Simulation summary

We ran r2SCAN on CaCu2GeS2Te2 in P1, triclinic and found that its electron effective mass is 1.16 m₀.

We ran r2SCAN on CoFeC in P2/m, monoclinic (AFM ↑↓↑↓) and found that its net magnetization is 0.0 μB/atom.

When C4Si in R3m (-1.2% uniaxial strain along [0001]) is calculated with GFN1-xTB (tight binding), the calculated E_gap is 2.9 eV.

When ordered Mg0.25Zn0.75Po in P-43m, cubic is calculated with r2SCAN, the hole effective mass m_h* harmonically averaged over directions is 0.087 m₀.

We ran HSE06 on CdZn3O4 in P-4m2 (remark: doubtful: it includes the strain energy of another functional's geometry) and found that its formation enthalpy is -1.4 eV/atom.

We ran optB88-vdW on Ir5Ag2 in I4/mmm, tetragonal (remark: doubtful: it includes the strain energy of another functional's geometry) and found that its formation enthalpy is 0.1 eV/atom.

When C16H11ISe in P1, triclinic is calculated with HSE06+D3, the V/N is 12 Å^3/atom.

We ran PET-OMat-S (machine-learned potential) on PdNiPt2Zr4 in P1, triclinic (P1 site ordering, fraction of unlike pairs = 56%) and found that its formation enthalpy is -0.8 eV/atom.

When ZnInLaTeSe2 in Pm, monoclinic is calculated with PBEsol, the V/N is 30 Å^3/atom.

We ran HSE06 on MnRb2Br4 in Fmmm, orthorhombic ([001] axis strained uniaxially by +1%) and found that its net magnetization is 0.0 μB/atom.

We ran PBEsol on HfZr3Ti4Ge4 in Amm2 (-1.2% biaxial strain in the (010) plane) and found that its V/N is 17 Å^3/atom.

We ran vdW-DF2 on BeSnPBi in Cc, monoclinic and found that its formation enthalpy is 0.0 eV/atom.

When ScInGaNiO6 in R3 is calculated with r2SCAN (remark: doubtful), the largest atomic spin magnetic moment is 0.993 Bohr magnetons.

When CuPt-ordered InP0.5As0.5 is calculated with r2SCAN, the V/N is 27 Å^3/atom.

We ran r2SCAN on Sn8Ge3Pb5 in Pm and found that its formation enthalpy is 0.1 eV/atom.

We ran PET-OMat-S (machine-learned potential) on CrTi5MoN7 in R3m and found that its V/N is 10 Å^3/atom.

When C18H12P4 in P-1, triclinic (under 3 GPa) is calculated with r2SCAN+D3(BJ) (remark: doubtful: the gap is so narrow that the bands may be inverted), the electron effective mass is 0.28 m₀.

We ran PET-MAD-S 1.6 (machine-learned potential) on TaSi3C2Ge2 in P-4m2, tetragonal and found that its V/N is 14 Å^3/atom.

We ran N12 on CrRb3S4 in I-43m, cubic (using the Rb3CrSe4 cell parameters) and found that its calculated E_gap is 0.0 eV.

When Ga4GeSb2Te in Cm, monoclinic is calculated with HSE06 (remark: doubtful: it includes the strain energy of another functional's geometry), the relative energy E_rel (reference: I-42m ordering) is 32.69 meV per atom.

When TiNbSn2As2 in P4mm is calculated with PBEsol+DMFT, the largest paramagnetic-state d-shell local moment at long times is 0.089 Bohr magnetons, the max. instantaneous d moment is 1.746 Bohr magnetons and the quasiparticle mass enhancement 1/Z is 1.110.

We ran r2SCAN+D3(BJ) on C5H7N3O3 in P21/c, monoclinic (under 4 GPa) (remark: without LO-TO splitting) and found that its highest phonon wavenumber at q = 0 (without LO–TO splitting) is 3253 cm-1.

When CoW in Pm-3m, cubic is calculated with TPSS (remark: not the ground state), the net magnetization is 1.0 μB/atom.

We ran B1WC on ordered In0.2Al0.8P0.8As0.2 in Imm2, orthorhombic and found that its calculated minimum direct band gap is 2.062 eV.

We ran r2SCAN on Cd2GeSe4 in Ama2 and found that its relative energy E_rel (reference: I-4 ordering) is 106.7 meV per atom.

We ran CHGNet 0.3.0+D3(BJ) (machine-learned potential) on C16H4Cl4N4 in P-1, triclinic (under 1.5 GPa) (remark: doubtful: it relaxed to a cell whose proportions differ from the given one's by over 8%) and found that its V/N is 11 Å^3/atom. Experiment gives C16H4Cl4N4 (P-1) at ambient pressure a volume of 12.89 Å³/atom (296 K, diffraction).

When Cd2Ti6C in Fm-3m, cubic is calculated with r2SCAN, the formation enthalpy is -0.3 eV/atom.

When Hf3SiO in Cmcm, orthorhombic is calculated with PBEsol (remark: without LO-TO splitting), the highest phonon wavenumber at q = 0 (without LO–TO splitting) is 476 cm-1.

We ran PBEsol on Ir2MoCr in P2/m, monoclinic and found that its V/N is 14 Å^3/atom.

When Mn4Co3Al in Immm is calculated with PBEsol, the D_calc is 8.092 g/cm³, the avg. NN distance r_NN is 2.378 Å, the a-axis lattice constant is 3.934 Å, the lattice parameter b is 3.946 Å, the length of lattice vector c is 11.20 Å and the ⟨d⟩ from the Co site to its 14 NNs is 2.579 Å.

We ran B1WC on chalcopyrite magnesium silicon phosphide (-4.5% uniaxial deformation along [110], cell otherwise fixed) and found that its calculated minimum direct band gap is 2.004 eV. Measurements on unstrained MgSiP2 (chalcopyrite, I-42d) find a band gap of 2.03 eV.

When Cs3SF in Pm-3m, cubic is calculated with SevenNet-l3i5 (machine-learned potential), the modulus of rigidity (Hill average) is 7.40 GPa, the VRH Young's modulus is 19.38 GPa, the C11 is 32.80 GPa, the C12 is 9.00 GPa, the C44 is 5.33 GPa and the isotropic Poisson ratio (VRH) is 0.309.